r2SCAN+rVV10 run on Ge2SbBiSe5, 2D sheet, bilayer, 0° twist, Se atop Sb finished: interlayer binding energy E_b of the two sheets = 0.281 J m⁻²
r2SCAN+D3(BJ) run on GeSSe, 2D sheet, double layer, interlayer rotation 180°, Se–Se eclipsed across the interface finished: interlayer binding energy E_b of the two sheets = 0.296 J m⁻²
DFT-HSE06 run on LuTlPI, sheet finished: calculated energy band gap = 2.96 eV
SCAN run on Tl2O (thallium oxide), 2D sheet, bilayer, one layer rotated by 180°, Tl over deeper-lying Tl finished: valence band maximum below the vacuum level = 4.98 eV
DFT-PBEsol run on TaNb3BiAsP2 (Pmm2, #25), m/n superlattice, m = 1, n = 1 finished: average volume per atom = 17.6 Å3/atom
PET-OMAD-S (machine-learned potential) run on Cs2CdPbBr3Cl3 (R3m, #160), m/n superlattice, m = 1, n = 1 finished: maximum phonon frequency at Γ (simulation cell) = 243.1 cm^-1
revPBE run on intermetallic Ru4CuNi (P-3m1, #164), m/n superlattice, m = 1, n = 1 (remark: doubtful: it includes the strain energy of another functional's geometry) finished: E_f = 0.20 eV atom⁻¹
DFT-PBEsol run on Ag2CoSn (Pm) finished: density of states within about 0.4 eV of the Fermi energy = 0.767 states/eV per atom, spin polarization near the Fermi level = -54.71 %, maximum local spin moment = 1.404 μ_B
DFT-PBEsol run on HfZrCN (P3m1, #156), m/n superlattice, m = 4, n = 4 finished: mass density = 10.18 g/cm3, average nearest-neighbor distance = 2.268 Å, cell parameter a = 3.193 Å, lattice parameter c = 21.85 Å, mean nearest-neighbour (NN) distance of zirconium for a coordination number of 6 = 2.301 Å, mean nearest-neighbour (NN) distance of hafnium for a coordination number of 6 = 2.288 Å
DFT (LDA) run on MgCdZn2O4 (P4/mmm), 1 + 1 superlattice finished: mass density = 6.686 g/cm3, average nearest-neighbor distance = 2.079 Å, cell parameter a = 3.082 Å, lattice parameter c = 8.665 Å, mean nearest-neighbour (NN) distance of magnesium for a coordination number of 6 = 2.127 Å, mean nearest-neighbour (NN) distance of cadmium for a coordination number of 6 = 2.224 Å
r2SCAN+rVV10 run on Li2Mg2BiAs (lithium magnesium bismuth arsenide) (Pmm2, #25), m/n superlattice, m = 3, n = 3 finished: density of states within about 0.4 eV of the Fermi energy = 0.107 states/eV per atom
DFT-PBEsol run on HfNbSi2C4 (P3m1, #156), m/n superlattice, m = 1, n = 1 finished: E_f = 0.05 eV atom⁻¹
MS2 run on HfSiC2 (P63mc, #186) finished: directionally averaged hole effective mass (harmonic mean) = 1.098 m_0
r2SCAN+D3(BJ) run on InTe (indium telluride), 2D sheet, bilayer, parallel stacking, Te over Te finished: calculated smallest direct gap = 1.666 eV
TPSS run on TaNbMo2As4 (tantalum niobium molybdenum arsenide) (Pm, #6), m/n superlattice, m = 1, n = 1 (remark: doubtful: it includes the strain energy of another functional's geometry) finished: E_f = -0.39 eV atom⁻¹
RPBE run on Pt (Fm-3m) finished: calculated energy band gap = 0.00 eV; vs experiment: band gap = 0 eV (a metal, no gap)
GLLB-SC run on anatase (TiO2) finished: calculated energy band gap = 4.33 eV; vs experiment: band gap = 3.2 eV (anatase, bulk value)
DFT-HSE06 run on InGa2AlO6 (indium gallium aluminum oxide) (R3, #146) finished: calculated energy band gap = 4.68 eV
PET-OMat-S (machine-learned potential) run on intermetallic VWFe4Al2 (P4/mmm, #123), m/n superlattice, m = 1, n = 1 finished: Hill shear modulus = 113.3 GPa, Young's modulus (Voigt–Reuss–Hill average) = 290.2 GPa, ν_H = 0.281, polycrystalline longitudinal elastic wave velocity v_l = 6.495 km s⁻¹, polycrystalline transverse sound velocity = 3.585 km s⁻¹, Debye temperature Θ_D from the average sound velocity = 518.6 K
DFT-r2SCAN run on chalcopyrite CuGaS2 (I-42d) finished: calculated energy band gap = 1.03 eV; vs experiment: band gap = 2.5 eV (10 K, free-exciton photoluminescence)
DFT-PBEsol run on Ti2TaCrC2 (titanium tantalum chromium carbide) (P63/mmc, #194) finished: E_f = -0.46 eV atom⁻¹
DFT-r2SCAN run on intermetallic AlInMnNi (P4mm, #99), m/n superlattice, m = 1, n = 1 finished: net spin moment = 0.78 Bohr magnetons per atom
DFT-PBEsol run on FeSeS (Pmn21) finished: average volume per atom = 14.4 Å3/atom
PBE+D3(BJ) run on InGaS2, sheet, two layers, parallel, S over S (remark: doubtful) finished: E_vac − E_CBM = 4.87 eV